First-principles data

LDA predicts that GaAlNAs (Pmm2) has a V/N of 16 Å^3/atom.
rVV10 gives tetragonal Br4Fe (I-42m, tetragonal) a V/N of 30 Å^3/atom.
PBEsol gives cubic AlCoMnPt (F-43m, cubic) (biaxial ε_∥ = -0.5%, (110) plane) a V/N of 13 Å^3/atom.
rigid-ion Morse (force field) gives rutile GeO2 (P42/mnm) a V/N of 9 Å^3/atom. When GeO2 (P42/mnm) is measured, the volume is 9.20 Å³/atom (diffraction).